DFT results

ordered Ga0.5Al0.5P in R3m, No. 160, biaxially strained by +3.6% in the (0001) plane, cell otherwise fixed | GFN1-xTB (tight binding) | strain energy 27.63 meV per atom | average in-plane normal stress (+ tensile, − compressive) 5.133 GPa
cubic vanadium carbide | LDA | N(E) within ~0.2 eV of EF 0.568 states/eV per atom | mean Fermi speed 4.650 10⁵ m/s
wurtzite InN in P63mc | GGA-PBE | single-crystal elastic constant C44 46.84 GPa | Voigt-Reuss-Hill Poisson ratio ν_VRH 0.309 | empirically estimated Vickers hardness 8.002 GPa | polycrystalline longitudinal sound velocity 5.372 km s⁻¹ | polycrystalline transverse sound velocity 2.824 km s⁻¹ | θD from elastic constants 372.4 K [lab value: Vickers hardness = 11.2 GPa, Debye temperature = 660 K (298 K); InN (P63mc): C44 = 55 GPa (film, grazing-incidence inelastic x-ray scattering)]
InNaO in P4/mmm | GGA-PBE (remark: doubtful) | volume 17.5 Å³/atom
nickel disilicide in Fm-3m, No. 225, under uniaxial strain of -2.4% in the [001] direction, other dimensions fixed | LDA | mean nearest-neighbour distance 2.304 Å | shortest center-to-vertex distance in the Ni coordination polyhedron 2.304 Å | longest Ni bond length in the first coordination shell 2.304 Å
ordered Sn0.5Si1.5GeC in Cmm2, No. 35, at a pressure of 2.5 GPa | r²SCAN | volume 15.9 Å³/atom
Zr3TaC4 in Pm-3m, No. 221 | PET-OMat-S (machine-learned potential) | bulk elastic modulus 239 GPa
ordered In0.25Ga0.25Al0.5As0.25P0.5Sb0.25 in Pm, No. 6, [001], [010] shear strain component = +2.25% | HSE06@PBE | calculated band gap 0.93 eV
Sr2MnSnO6 in I4/m, No. 87 | GGA-PBE (remark: doubtful) | hole effective mass mh* harmonically averaged over directions 2.820 m_e
Hg4CBr4 in I4/mmm, No. 139 | PET-OMat-S (machine-learned potential) (remark: without LO-TO splitting) | highest Γ-point phonon frequency 353 cm-1
NaCl-type cesium bromide, at a pressure of 1 GPa | PBE0 | calculated band gap 6.51 eV [lab value: CsBr (Pm-3m) at ambient pressure: band gap = 7.3 eV]
sodium iridate in C2/m, No. 12, (001) plane strained biaxially by -4.5% | LDA | total magnetic moment per atom 0.10 μ_B/atom
titanium dioxide in P42/mnm, No. 136, at the lattice parameters of GeO2 | GW (G₀W₀@PBE) | calculated minimum direct band gap 3.556 eV [lab value: unstrained TiO2 (rutile, P42/mnm): smallest direct gap = 3.2 eV]
GeSi2O6 in C222, No. 21, at the lattice parameters of SnSi2O6 | PBE0@PBE | calculated minimum direct band gap 6.225 eV
RuPtO4 in Cmmm | vdW-DF | volume 11.4 Å³/atom
marcasite-type ruthenium diantimonide, (001) plane strained biaxially by +1% | r²SCAN | longest Ru bond length in the first coordination shell 2.674 Å | lattice strain Δd/d0 of the (001) planes -0.510 %